DFT results

antiperovskite Ca$_{3}$OSn, under an applied pressure of 2 GPa | r2SCAN50 | atomic volume 21.6 Å³/atom; vs experiment: Ca3OSn (Pm-3m) at ambient pressure: volume 22.59 Å³/atom (diffraction)
titanium nickel silicide (TiNi$_{2}$Si$_{6}$) (P$\bar{3}$m1, no. 164), biaxially strained by -2% in the (0001) plane | hybrid DFT (HSE06) | calculated electronic band gap 0.00 eV
vanadium(III) oxychloride, ultrathin sheet | DFT (r2SCAN) | lattice parameter a 3.328 Å | unit-cell parameter b 3.761 Å | mean nearest-neighbor separation 2.103 Å | separation of the outermost nuclei along the surface normal 5.234 Å | min. Cl–1NN distance 2.375 Å | maximum first-shell Cl–neighbour separation r$_{max}$ 2.375 Å
TaMo$_{3}$Rh$_{2}$Co$_{2}$ intermetallic (Fmm2, no. 42) | HSE12s (remark: doubtful: the k-mesh, or the interpolation on it, may be too coarse) | electronic density of states near the Fermi level (within about 0.2 eV) 0.626 states/eV per atom